LC-ωPBE predicts that Fr2Tl2I3Br (space group Pm) (+2% uniaxial strain along [001]) has a theoretical band gap of 8.34 eV. r²SCAN+D3(BJ)-ATM predicts that Ag2CuTaTe4 (space group P-42m) has a static dielectric constant of 7.8. HSE06 predicts that BaMgB2O5 (space group No. 5) ((100) biaxial strain, ε = +1%) has a theoretical smallest direct gap of 6.409 eV, an energy relative to the unstrained cell of 0.892 meV/atom and a mean in-plane stress, positive in tension of 1.065 GPa. r2SCAN gives Au3VTe4 (space group P-43m) a volume of 30.5 Å³ per atom. HSE06+D3 gives Bi2SSe2 (space group No. 166) a theoretical smallest direct gap of 0.903 eV. LDA gives Al4NAs2P (space group No. 82) a lowest optical phonon at the zone centre (negative if imaginary) of 120.9 cm⁻¹. r2SCAN gives ordered Sn0.125Si0.875 (space group No. 160) a volume of 21.7 Å³ per atom. r2SCAN predicts that CaZnVO4 (space group Imma) has a magnetic moment of 0.14 μB per atom. r2SCAN predicts that PtRhCu10 (space group C2/m) has a volume of 12.0 Å³ per atom. PBEsol gives ordered Sn0.25Ge0.75S0.5Se0.5 (space group No. 160) ((0001) biaxial strain, ε = -0.5%) a lattice constant a of 3.884 Å, a lattice constant c of 39.66 Å, a density of 5.370 g/cm³, a mean distance to the nearest neighbour of 2.656 Å, a shortest distance from Se to its first shell of neighbours of 2.661 Å and a longest distance from Se to its first shell of neighbours of 2.922 Å. PBEsol gives Mg2ZnAs2 (space group No. 156) (remark: without LO-TO splitting) a highest zone-center phonon of 302 cm⁻¹. r2SCAN gives HfFe5 (space group No. 65) a density of 9.717 g/cm³, a mean distance to the nearest neighbour of 2.496 Å, a lattice constant a of 4.159 Å, a lattice constant b of 9.236 Å, a lattice constant c of 4.072 Å and a mean distance from the Fe site to its 12 nearest neighbours of 2.677 Å. r2SCAN gives Li6PO5I (space group No. 216) (remark: without LO-TO splitting) a highest zone-center phonon of 1018 cm⁻¹. r2SCAN gives AgCuHgSnS4 (space group No. 82) ((100) biaxial strain, ε = +0.5%) (remark: without LO-TO splitting) a highest zone-center phonon of 333 cm⁻¹. HSE06 predicts that Sc2RuNi (space group P4/mmm) (at 5 GPa) has a lowest optical phonon at the zone centre (negative if imaginary) of 152.2 cm⁻¹. HSE06 predicts that ScTaP2 (space group No. 123) has an elastic constant C13 of 55.66 GPa, an elastic constant C33 of 349.0 GPa, an elastic constant C44 of 58.92 GPa, a Poisson's ratio (Hill average) of 0.266, a longitudinal speed of sound in a polycrystal of 6.087 km/s and a transverse speed of sound in a polycrystal of 3.436 km/s. MACE-MPA-0 (machine-learned potential) gives NaLi2Sb (space group No. 160) an elastic constant C44 of 7.73 GPa, a Poisson's ratio (Hill average) of 0.229, a longitudinal speed of sound in a polycrystal of 4.100 km/s, a transverse speed of sound in a polycrystal of 2.430 km/s and an elastic Debye temperature of 272.5 K. r2SCAN predicts that TiP-type ZrAs (space group P63/mmc) has a volume of 20.5 Å³ per atom. As measured, it has a volume of 20.16 Å³/atom (diffraction). PBEsol predicts that Y2Ge (space group R-3m) has a volume of 29.1 Å³ per atom. MACE-MPA-0 (machine-learned potential) predicts that Mg2Cu3Bi (space group No. 166) has a volume of 18.8 Å³ per atom. HSE06 gives ordered AlP0.25As0.5Sb0.25 (space group No. 82) a formation energy of -0.54 eV per atom. PBEsol gives ScAsS3Se (space group No. 1) a hole mass (harmonic mean over directions) of 1.161 m_e, a shear modulus (Hill average) of 15.65 GPa, a Young's modulus (Hill average) of 39.20 GPa, a Poisson's ratio (Hill average) of 0.252 and a longitudinal speed of sound in a polycrystal of 3.702 km/s. PBEsol predicts that chalcopyrite CuAlSe2 (space group I-42d) (+2% biaxial strain in the (100) plane) (remark: without LO-TO splitting) has a highest zone-center phonon of 356 cm⁻¹. r2SCAN predicts that ordered Hg0.5Cd0.5Se (space group No. 160) has a lowest optical phonon at the zone centre (negative if imaginary) of 18.52 cm⁻¹. rVV10 predicts that SrPbCd2O2S2 (space group No. 156) has a lowest optical phonon at the zone centre (negative if imaginary) of 35.18 cm⁻¹. r2SCAN predicts that W2RuAl (space group No. 65) has a theoretical band gap of 0.00 eV. LC-ωPBE gives MgPb3S4 (space group C2/m) a theoretical smallest direct gap of 5.908 eV. mTASK gives ordered Ba0.5Sr0.5SnSe3 (space group No. 38) a theoretical band gap of 0.00 eV. PBEsol predicts that TaNi5 (space group No. 189) (under uniaxial strain of -3% in the [0001] direction) has an energy relative to the unstrained cell of 10.35 meV/atom and a uniaxial stress, positive in tension of -9.753 GPa. MACE-MPA-0 (machine-learned potential) predicts that ScPt2Ga (space group I-4m2) has a lowest optical phonon at the zone centre (negative if imaginary) of 81.01 cm⁻¹. PBEsol gives ordered NaMg0.5Hg0.5F3 (space group No. 146) (under uniaxial strain of +1% in the [1-100] direction) a theoretical smallest direct gap of 3.009 eV. r2SCAN gives ordered Cd0.5Mg0.5Se0.25Te0.75 (space group No. 25) an electron effective mass of 0.16 electron masses.